First-principles data

Formula & Symmetry & System & Method & Remark & Result & lab value \\
\hline
NaInS$_2$ & R-3m, No. 166 & - & PET-OMat-S (machine-learned potential) & - & shear modulus (Hill average) 27.20 GPa; Young's modulus (Hill average) 68.30 GPa; Poisson's ratio (Hill average) 0.256; longitudinal speed of sound in a polycrystal 4.622 km/s; transverse speed of sound in a polycrystal 2.648 km/s; elastic Debye temperature 314.4 K & - \\
MgGeAs$_2$ (magnesium germanium arsenide) & I-42d, No. 122 & (110) slab, film thickness 10.6 Å & DFT (PBEsol) & - & ionization energy 5.2 eV & - \\
breithauptite (nickel antimonide) & P6$_3$/mmc, No. 194 & Fe substituting for Ni, 25% Fe-doped & DFT (PBEsol) & - & lattice constant a 3.884 Å; lattice constant c 5.110 Å; mean distance from the doped site to its 8 nearest neighbours 2.557 Å; change in volume per atom -0.900 % & - \\
Th4O4Se3S & I4mm & - & r2SCAN meta-GGA & - & mean electronic relative permittivity 7.303; long-wavelength refractive index (mean over directions) 2.703 & - \\
Ru$_2$GeSi & P2$_1$, No. 4 & - & r2SCAN meta-GGA & - & computed band gap 0.2 eV & RuSi0.5Ge0.5 (alloy, P213): band gap 0.2 eV (electrical transport) \\
Ag$_2$Cu$_2$Al & I4mm, No. 107 & neutral Al on the Cu site (13-fold site), 25 atoms per supercell & LAK & - & density of states within about 0.4 eV of the Fermi level 0.247 states/eV per atom & - \\
WMoS$_2$Se$_2$ & P3m1, No. 156 & Ta substituting for W, sublattice concentration 1/4 & PET-OMat-S+D3(BJ) (machine-learned potential) & - & substitution energy -0.8 eV & - \\
Th8CdCu3 & P422 & - & r²SCAN+SOC & - & density of states within about 0.4 eV of the Fermi level 1.097 states/eV per atom & - \\
NiCu & P-6m2 & - & DFT-LDA & doubtful: it includes the strain energy of another functional's geometry & formation energy 0.0 eV/atom & - \\
wurtzite magnesium telluride & - & (11-20) slab, film thickness 11.4 Å & DFT-LDA & - & electron affinity 3.6 eV & - \\
Tl4Br3Cl & Pm-3m & - & DFT (PBE) & doubtful: it includes the strain energy of another functional's geometry & formation energy -1.0 eV/atom & - \\
V$_4$Fe$_4$BiSb$_3$ & P-43m, No. 215 & - & SevenNet-0 (machine-learned potential) & - & formation energy 0.0 eV/atom & - \\
GaSn & I-4m2, No. 119 & (100) slab, film thickness 8.3 Å & DFT (PBE) & - & work function 4.0 eV & - \\
Ga$_3$Al$_2$As$_4$Sb & Imm2, No. 44 & (010) slab, film thickness 8.3 Å & DFT (PBEsol) & - & ionization energy 4.8 eV & - \\
orthorhombic germanium monosulfide & Pnma, No. 62 & atomically thin sheet, 2 monolayers & DFT-LDA & doubtful & cleavage energy 0.6 J/m2 & - \\
GeSi5 & I-4m2 & B substituting for Si (site 2 of 3), 1 in 25 & DFT (PBEsol) & - & lattice constant a 3.832 Å; lattice constant c 16.18 Å; mean distance from the doped site to its 4 nearest neighbours 2.056 Å; change in volume per atom -3.124 % & - \\